Calculated properties

* GaAlNAs in P3m1: GGA-PBEsol E_form -0.25 eV/atom
* nickeline (NiAs) in P63/mmc, under biaxial strain of -2% in the (0001) plane: GGA-PBEsol unit-cell parameter a 3.528 Å, c-axis lattice parameter 5.041 Å, density 8.165 g/cc, ⟨d_NN⟩ 2.395 Å, shortest Ni–X distance (X in the first shell) 2.395 Å, maximum distance from Ni to its first-shell neighbors 2.521 Å; vs lab value: unstrained NiAs (NiAs type, P63/mmc): a = 3.61, c = 5.03 Å (composition may deviate from nominal); unstrained NiAs (hexagonal, P63/mmc): density = 7.57 g/cm³
* C49 ZrSi2: PET-OMAD-S (machine-learned potential) mean atomic volume 16.3 Å³ per atom; vs lab value: volume = 16.71 Å³/atom (diffraction)
* GeSiC2 in R3m, under biaxial strain of +2.4% in the (0001) plane: GGA-PBE mean atomic volume 12.4 Å³ per atom
* D022 VAl3: GGA-PBEsol D(E) averaged from about 0.2 eV below to about 0.2 eV above E_F 0.205 states/eV per atom, Fermi-surface average of v_F 2.163 10⁵ m/s
* CdTe, 2 GPa: PBE+D3 electron band mass 0.07 m_0; vs lab value: CdTe (zincblende, F-43m) at ambient pressure: electron mass = 0.096 m_e (298 K)
* ZnTe, under biaxial strain of -1.5% in the (110) plane: HSE calculated E_g^dir 2.267 eV; vs lab value: unstrained ZnTe (sphalerite, F-43m): band gap = 2.25 eV (at Γ)
* TiTaNbC3 in I4mm: PET-OMAD-S (machine-learned potential) incompressibility 276 GPa
* MoP in P-6m2: r²SCAN D(E) averaged from about 0.2 eV below to about 0.2 eV above E_F 0.372 states/eV per atom, Fermi-surface average of v_F 6.410 10⁵ m/s, isotropically averaged Drude plasma energy 5.503 eV, ħω_p,ab 5.190 eV, intraband plasma frequency ω_p (E ∥ c) 6.082 eV, ρ_0λ averaged over transport directions 11.39 10⁻¹⁶ Ω m²
* double perovskite Ba2MgWO6, 5 GPa: LDA calculated band gap E_g 2.85 eV
* Ga4SbAs3 in P-43m: PET-OMAD-S (machine-learned potential) mean atomic volume 24.1 Å³ per atom
* Ba2N in R-3m, +2.4% biaxial strain in the (0001) plane: GGA-PBE D(E) averaged from about 0.2 eV below to about 0.2 eV above E_F 0.579 states/eV per atom, Fermi-surface average of v_F 2.891 10⁵ m/s